DFT results

* Zr₂CaSrO₆ in Imm2, at 10 GPa: DFT (PBE) volume 13.1 Å³/atom
* MoWSe₃Te in P3m1, at 4.5 GPa: PBE+D3(BJ) volume 19.5 Å³/atom
* NiAs-type CuSn, -4.5% uniaxial strain along [0001]: DFT (PBE) volume 18.9 Å³/atom [observed: unstrained CuSn (P63/mmc): volume = 19.33 Å³/atom (diffraction)]
* Ba2ZrTiO6 in Fm-3m, -1.5% uniaxial strain along [111]: r2SCAN meta-GGA volume 13.7 Å³/atom